First-principles data

Within DFT-LDA, the cubic Co2TiSc (110) surface (space group Fm-3m) (6.4 Å film) is found to have a largest spin moment on one atom of 0.001 μB.
Within HSE06 hybrid DFT, rhombohedral MnSc3Mg2S8 (space group R-3m) is found to have a largest spin moment on one atom of 4.169 μB.
the α-VSr2O4 (001) surface (6.3 Å film) was studied in DFT (PBEsol) (remark: doubtful: differences from other cells or methods may come from unequal k-meshes, smearings or other settings), where its largest spin moment on one atom equals 0.505 μB.
Y15AuO24 (space group R-3) was studied in GAM, where its largest spin moment on one atom equals 0.777 μB.
BaSr2Mn2Si4O14 (space group C2) was studied in optPBE-vdW, where its largest spin moment on one atom equals 3.621 μB.
the hexagonal CoKCl3 (10-10) surface (space group P63/mmc) (5.9 Å film) was studied in HSE06 hybrid DFT, where its largest spin moment on one atom equals 2.715 μB.
A (100)-oriented surface of triclinic copper niobate (CuNb2O6) (space group P-1) (7.3 Å film) was studied in HSE06 hybrid DFT (remark: not the ground state), where its largest spin moment on one atom equals 0.764 μB.
Within r2SCAN meta-GGA, the trigonal InNiRbCl6 (11-20) surface (space group P312) (6.3 Å film) is found to have a largest spin moment on one atom of 1.614 μB.
A neutral mercury vacancy defect (Vac_Hg) in orthorhombic SnHgRbCs (space group Amm2) (32-atom cell) was studied in HSE06 hybrid DFT, where its largest spin moment on one atom equals 0.000 μB.
Within HSE06 hybrid DFT, a neutral barium vacancy defect (Vac_Ba) (next to 1 Ge and 3 Si) in rhombohedral Ba4SiGe (space group R-3m) (24-atom cell) is found to have a largest spin moment on one atom of 0.264 μB.
Niobium substituting for silicon (Nb_Si) (site 2 of 2) in α-strontium metasilicate (space group C2/c) (1 in 6) was studied in DFT (PBEsol) (remark: doubtful: two programs disagree under PBEsol), where its largest spin moment on one atom equals 0.386 μB.
Within r2SCAN+D3(BJ)-ATM, trigonal RhCuF6 (space group P-31c) is found to have a largest spin moment on one atom of 0.999 μB.
Bromine substituting for oxygen (Br_O) (1-fold site) in trigonal V2TiBaO8 (space group P-3m1) (1 in 24) was studied in r2SCAN+D3(BJ)-ATM (remark: doubtful: the run may have ended in a false, metastable or unconverged electronic or spin state), where its largest spin moment on one atom equals 0.507 μB.
rhombohedral WCrN2 (space group R3m) was studied in HISS (remark: not the ground state), where its largest spin moment on one atom equals 3.025 μB.
monoclinic Ni2SrF6 (space group C2/m) was studied in r2SCAN+rVV10, where its largest spin moment on one atom equals 1.757 μB.
Within LDA+U, a sheet of CoFCl (space group P21/m) (2 layers) is found to have a largest spin moment on one atom of 2.521 μB.
Within r2SCAN+rVV10, the tetragonal CrCuSr2O3S (100) surface (space group P4/nmm) (7.7 Å film) is found to have a largest spin moment on one atom of 2.459 μB.
TaVCdBr6 (space group Cm) was studied in MGGAC, where its largest spin moment on one atom equals 2.211 μB.
monoclinic Cr2Mn3RbS8 (space group C2/m) was studied in HSE06 hybrid DFT (remark: doubtful: the run may have ended in a false, metastable or unconverged electronic or spin state), where its largest spin moment on one atom equals 3.812 μB.
A neutral Cs vacancy in CsKO2 (space group C2/c) (32-atom cell) was studied in DFT (PBEsol) (remark: doubtful: the cell's symmetry or starting geometry may have kept it from a lower structure), where its largest spin moment on one atom equals 0.094 μB.
monoclinic FeCaSbO5 (space group C2/c) was studied in r2SCAN+rVV10, where its largest spin moment on one atom equals 3.831 μB.
triclinic CoY6I10 (space group P-1) was studied in Hartree-Fock, where its largest spin moment on one atom equals 2.587 μB.
the rhombohedral CuAcF6 (11-20) surface (space group R-3m) (10.7 Å film) was studied in vdW-DF2, where its largest spin moment on one atom equals 1.099 μB.
monoclinic Mn3K2S4 (space group P2/c) was studied in DFT (PBEsol) (remark: not the ground state), where its largest spin moment on one atom equals 4.214 μB.
Within DFT-LDA, tetragonal potassium manganese chloride (KMnCl3) (space group P4/mbm) (remark: not the ground state) is found to have a largest spin moment on one atom of 4.435 μB. When KMnCl3 (α, Pnma) is measured, the ordered moment is 4.6 μB (for Mn).
Mn3Al4 (space group I4/mmm) was studied in r2SCAN meta-GGA (remark: doubtful), where its largest spin moment on one atom equals 3.505 μB.
The (11-20) surface of SrMnTeO6 (space group P312) (5.1 Å film) was studied in HSE12, where its largest spin moment on one atom equals 2.518 μB.
Within HSE06 hybrid DFT, a neutral thallium vacancy defect (Vac_Tl) (9-fold site) in orthorhombic FeTl3Cl5 (space group Fmmm) (36-atom cell) (remark: doubtful: the cells may be in different spin or electronic states, so their differences needn't come from the stated change) is found to have a largest spin moment on one atom of 3.707 μB.
Within r2SCAN meta-GGA, rhodium substituting for strontium (Rh_Sr) in tetragonal strontium orthostannate (Sr2SnO4) (space group P42/ncm) (1 in 8) (remark: doubtful: differences from other cells or methods may come from unequal k-meshes, smearings or other settings) is found to have a largest spin moment on one atom of 0.666 μB.
Within r2SCAN meta-GGA, triclinic iron phosphate (FePO4) (space group P-1) is found to have a largest spin moment on one atom of 3.971 μB. In the lab, FePO4 (Pnma) shows an ordered moment of 4.15 μB (for Fe, at 2 K, by neutron diffraction, on a powder).
The (11-20) surface of BaVRuO6 (space group P312) (10.2 Å film) was studied in r2SCAN meta-GGA (remark: not the ground state), where its largest spin moment on one atom equals 1.234 μB.
Within r2SCAN+rVV10, trirutile nickel tantalate is found to have a largest spin moment on one atom of 1.690 μB. In the lab, it shows an ordered moment of 1.6 μB (for Ni, 1.5 K, neutron powder diffraction).